Computed values

Task: estimate the r²SCAN+SOC result for the (010) surface of Mg2La3Au3Sn (Amm2) (6.5 Å film).
Answer: theoretical band-gap energy 0.00 eV

Task: estimate the GGA-PBEsol result for Co2Ni2PtRh3 (No. 8).
Answer: theoretical band-gap energy 0.00 eV

When GeSe (Pnma) is measured, the volume is 22.57 Å³/atom (diffraction).
Q: What does LDA give for rock-salt GeSe (Fm-3m)?
A: The volume per atom is 20.8 Å³/atom.

Q: What does r²SCAN give for the At3CsK2(10-10) surface (No. 164) (4.5 Å thin film)?
A: The surface energy γ is 0.20 J/m2.